Computed values

HSE06 gives W₃Se₂Te₄ in P6̄m2 (-1.6% uniaxial strain along [0001]) a theoretical band-gap energy of 0.61 eV.
LDA predicts that AlBN₂ in P4̄m2 has a theoretical band-gap energy of 3.00 eV.
As measured, WS2 (3R, R3m) at ambient pressure has an optical gap of 2.07 eV. rev-vdW-DF2 predicts that 3R-WS2 in R3m (at 1.5 GPa) has a theoretical band-gap energy of 0.88 eV.
Experimentally, unstrained ZrS3 (P21/m) has a band gap of 2.0 eV (roughly, at an unstated temperature). GFN1-xTB (tight binding) gives zirconium trisulfide in P2₁/m (-1% uniaxial strain along [100]) (remark: doubtful: it relaxed to a cell whose proportions differ from the given one's by over 8%) a theoretical band-gap energy of 0.99 eV.
LDA gives CuGa₂AsSe₂ in I4̄m2 a theoretical band-gap energy of 0.00 eV.
TPSSh gives Cd2Zn2STe2Se in Pm a theoretical band-gap energy of 0.94 eV.
HISS predicts that Ag₂CdGeSe₂Te₂ in C2 has a theoretical band-gap energy of 1.13 eV.
optB88-vdW predicts that ScAuIn₅ in P4/mmm has a theoretical band-gap energy of 0.00 eV.